PET-OMat-S (machine-learned potential) gives Cu₂MnGaTe₄ (#82) (+1.6% biaxial strain in the (001) plane) an atomic volume of 28 Å³ per atom.
SevenNet-0 (machine-learned potential) predicts that Pb₃ZrRu₂O₉ (#65) has an atomic volume of 14 Å³ per atom.
When Li8GeO6 (P63cm) is measured, the volume is 9.37 Å³/atom (diffraction). SevenNet-l3i5+D3(BJ) (machine-learned potential) predicts that Li₈GeO₆ (#148) has an atomic volume of 8 Å³ per atom.
Experiment gives BeCl2 (Ibam) a volume of 22.58 Å³/atom (diffraction). PBE+D3(BJ) gives BeCl₂ (#225) an atomic volume of 17 Å³ per atom.
PET-OMat-S (machine-learned potential) gives Mn₂Fe₃ (#69) (-2.4% uniaxial strain along [010]) an atomic volume of 11 Å³ per atom.
PET-OMat-S+D3(BJ) (machine-learned potential) predicts that YScO₃ (#194) (+1.5% biaxial strain in the (0001) plane) has an atomic volume of 14 Å³ per atom.
PET-OMat-S (machine-learned potential) gives Sn3As4 (P63/m) an atomic volume of 33 Å³ per atom.
r2SCAN gives ScPb2TaO6 (Amm2) (+2% biaxial strain in the (001) plane) an atomic volume of 14 Å³ per atom.